{"formula": "VNbO4", "sg": "P21/m", "xc": "LDA", "density of states within about 0.4 eV of the Fermi level [states/eV per atom]": 0.417, "spin polarisation near the Fermi level [%]": 48.42, "largest spin moment on one atom [μB]": 1.099}
{"formula": "NbO2", "sg": "I41/amd", "observed": "NbO2 (I41/a): Debye temperature = 591 K (single crystal, 295 K, from elastic constants, ultrasonic pulse transit times); NbO2 (tetragonal, I41/a): transverse speed of sound = 4.069 km/s (298 K, Hill average from single-crystal constants, ultrasonic pulse)", "xc": "HSE06", "transverse speed of sound in a polycrystal [km/s]": 4.290, "elastic Debye temperature [K]": 628.0}